Computed values

When LiTi<sub>4</sub>Si<sub>4</sub> (C2/m) is calculated with DFT-r2SCAN, the energy above competing phases is 64 meV/atom and the states at Fermi level is 0.49 per eV per atom.
When LiAgSn<sub>2</sub>Te<sub>3</sub> (R3m) is calculated with DD-r²SCANH with spin-orbit coupling, the theoretical band gap is 0.67 eV.
When AgY<sub>3</sub>SiS<sub>7</sub> (P6<sub>3</sub>) (temperature: 300) is calculated with Boltzmann equation in PET-MAD, on a structure that the potential relaxed and DFT didn't, the share of the lattice thermal conductivity that is tunnelling between modes at 300 K by the Boltzmann equation in a learned potential is 22 %, the share of the heat-carrying phonons' scattering that is by four-phonon collisions at 300 K by the Boltzmann equation in a learned potential is 6 %, the free path beyond which half of the heat is carried at 300 K by the Boltzmann equation in a learned potential is 13.9 nm, the lattice thermal conductivity along a at 300 K by the Boltzmann equation in a learned potential is 1.02 W/(m K), the lattice thermal conductivity along b at 300 K by the Boltzmann equation in a learned potential is 1.02 W/(m K) and the lattice thermal conductivity along c at 300 K by the Boltzmann equation in a learned potential is 1.90 W/(m K).
We ran DFT-r2SCAN on K<sub>2</sub>AlSi (P4/nmm) and found that its volume is 39.7 Å³/atom.
We ran PBE, from the Fermi surface on ReNi<sub>4</sub> (I4/m) and found that its mean plasma frequency is 2.89 eV.
We ran DFT-PBE on YPd2Bi (Fm-3m) and found that its formation energy is -0.74 eV/atom.
When HgPtS<sub>2</sub> (P2<sub>1</sub>/c) is calculated with r²SCAN+rVV10, the net magnetic moment is 0.00 μB/atom.
We ran DFT-HSE06 on β-gallium selenide and found that its theoretical band gap is 2.22 eV. Experimentally, it has a band gap of 2.0 eV.